Within mBEEF, a (111) slab of nickel indium carbide (Ni$_6$In$_2$C) in Fm$\bar{3}$m (17.3 Å slab) is found to have a work function of 4.91 eV.
Within r2SCAN meta-GGA, a (11$\bar{2}$0) slab of iridium boride (IrB$_3$) in P6$_3$/mmc (5.8 Å slab) is found to have a surface energy of 1.93 J/m².
Within HSE06 hybrid DFT, a (110) slab of Ta-Pd-Zn compound TaPd$_2$Zn in P4/mmm (8.0 Å slab) is found to have a computed band gap of 0.00 eV.
Within SevenNet-0+D3(BJ) (machine-learned potential), CaHfBr6 in Pmma is found to have a volume of 27.5 Å³ per atom.
Au substituting for Cu in Cu2CdGeTe4 in I-42m (6.25% Au) was studied in HSE06 hybrid DFT, where its computed widest gap near the Fermi level equals 0.684 eV and its computed gap between filled and empty levels equals 0.684 eV.
Within r2SCAN+rVV10, a (110) slab of Pd-Au-Cu compound Pd$_2$AuCu$_3$ in P4/mmm (8.6 Å slab) is found to have a work function of 5.07 eV.
Within DFT (PBEsol), YScTa2Ir4SbP3 in Pm is found to have a formation energy of -0.74 eV per atom.
Within PET-OMat-S (machine-learned potential), vanadium tantalum niobium carbide (V$_2$TaNb$_2$C$_5$) in C2/m is found to have a formation energy of -0.49 eV per atom.
The (010) surface of IrSbAs in P21/c (9.5 Å film) was studied in r2SCAN meta-GGA, where its mean distance to the nearest neighbour equals 2.470 Å, its distance between the film's outermost nuclei equals 8.219 Å and its shortest distance between two atoms equals 2.333 Å.
Within r2SCAN meta-GGA, the La-Ru-Zn compound La$_3$Ru$_2$Zn$_9$ in C2/m is found to have a lattice constant a of 13.12 Å, a lattice constant b of 9.630 Å and a lattice constant c of 4.433 Å.
Within DFT (PBEsol), a Fe atom occupying a Nb lattice site (FeNb) in hexagonal niobium diboride (1 out of 8) (remark: doubtful: this method may have relaxed the cell to another structure than the given one) is found to have a substitution energy of 2.38 eV.
Within r2SCAN meta-GGA, Bi substituting for Ti in MgTiTa2O8 in C2 (1 in 4) is found to have a lattice constant a of 6.755 Å, a lattice constant b of 10.65 Å, a lattice constant c of 4.908 Å, a mean distance from the doped site to its 4 nearest neighbours of 2.155 Å and a change in volume per atom of 3.218 %.
ordered LaSe$_{0.5}$S$_{1.5}$ in Imm2 was studied in HSE06 hybrid DFT, where its mean distance from S to its nearest neighbour equals 2.619 Å.
Within HSE06 hybrid DFT, a (001) slab of lithium lutetium sulfide (LiLuS$_2$) in I4$_1$/amd (8.1 Å slab) is found to have a computed smallest direct gap of 3.189 eV.
Within DFT-LDA, an ordered Sn$_{0.8}$Ge$_{0.2}$Se(110) slab in I4 (13.1 Å slab) is found to have an electron affinity of 4.02 eV.
Within r2SCAN+rVV10, the (010) surface of In3Al2N2P3 in Imm2 (7.7 Å film) is found to have a surface energy of 1.13 J/m².
Within HSE06 hybrid DFT, a neutral Mg vacancy (6-fold site) in Mg3ZnSn2O8 in Imm2 (28-atom cell, from the pure elements) (remark: doubtful: it includes the strain energy of another functional's geometry) is found to have a formation energy of 9.16 eV.
Within r2SCAN meta-GGA, an Al atom occupying a B lattice site (AlB) in calcium palladium nickel boride (CaPdNi$_3$B) in P6/mmm (1 out of 6) is found to have a substitution energy of 1.47 eV.
Within optB88-vdW, a neutral Ca-on-Rb antisite (CaRb) in rubidium calcium chloride in R3c (periodic cell with 40 atoms) is found to have a computed widest gap near the Fermi level of 4.601 eV and a computed gap between filled and empty levels of 0.147 eV.
Within DFT (PBEsol), Ru8Si3Ge in Pm is found to have a volume of 13.1 Å³ per atom.
Within HSE06 hybrid DFT, a Sr atom occupying a Hf lattice site (SrHf) in hafnium germanide (Hf$_2$Ge) in I4/mcm (1 out of 16) is found to have a density of states within about 0.4 eV of the Fermi level of 0.421 states/eV per atom.
Within HISS, a titanium dioxide-II(110) slab (7.0 Å slab) is found to have an ionization potential of 9.28 eV. Experimentally, TiO2 (P42/mnm) has an ionisation energy of 8.2 eV ((110) face).
the Np-Pd-In compound Np$_2$Pd$_2$In in P4/mbm was studied in MGGAC (remark: not the ground state), where its net magnetic moment equals 1.51 μB per atom.
A neutral Pd vacancy in PdF3 in R-3c (32-atom cell, Pd-rich) was studied in DFT-LDA (remark: doubtful: it includes the strain energy of another functional's geometry), where its formation energy equals 3.83 eV.